[HSE06 hybrid DFT] CsLiSO4 (Pnma): calculated lowest direct bandgap = 6.98 eV
[r2SCANh] olivine-type Cd2GeO4 (Pnma): a-axis length = 11.156 Å, b = 6.580 Å, c lattice constant = 5.204 Å [measured: a = 11.12, b = 6.57, c = 5.19 Å (diffraction, on the paper's own axes)]
[r2SCAN-L] demicheleite-(Cl) (BiSCl): calculated bandgap = 2.15 eV [measured: band gap 1.89 eV (experimental value quoted from Springer Materials)]
[PBE+D3] Eu3S4 (I-43d): a-axis length = 8.448 Å [measured: a = 8.527 Å (diffraction)]
[an optimally tuned hybrid] zinc-blende BP (F-43m), at the r2SCAN geometry: calculated bandgap = 2.06 eV [measured: band gap 2.0 eV (zinc blende)]
[r2SCANh] Zr2Co (I4/mcm): ΔEf = -0.13 eV per atom [measured: formation enthalpy -79.3 kJ/mol (by direct synthesis calorimetry)]
[PBE+U] tetragonal BaMoO4: polycrystalline shear modulus G = 23.2 GPa, orientation-averaged Young's modulus = 61.0 GPa, isotropic Poisson's ratio = 0.316, single-crystal elastic constant C11 = 87.2 GPa, single-crystal elastic constant C12 = 46.4 GPa, single-crystal elastic constant C13 = 38.9 GPa
[GGA-PBE] beta-UO3 (P21): calculated bandgap = 1.51 eV [measured: band gap 2.17 eV (experimental value quoted from Idriss)]